formula & symmetry & system & theory & result & experimental value \\
\hline
InGa$_3$AlSb$_5$ & #44 & - & MACE-MPA-0 (machine-learned potential) & ΔH$_f$ -0.15 eV atom⁻¹ & - \\
InBi & #71 & +1% strain along [100], no Poisson relaxation & MACE-MPA-0 (machine-learned potential) & energy relative to the unstrained structure 0.713 meV atom⁻¹; tension-positive uniaxial stress 0.730 GPa & - \\
Ru$_4$Pt$_2$NiAl$_7$ & #99 & uniaxial [110] strain of -0.8% & DFT (r2SCAN) & average lateral strain 0.203 % & - \\
VN & P63/mmc & -3% biaxial strain in the (0001) plane & DFT-PBEsol & atomic volume 8.0 Å³ per atom & unstrained VN (Fm-3m): volume 8.79 Å³/atom (diffraction) \\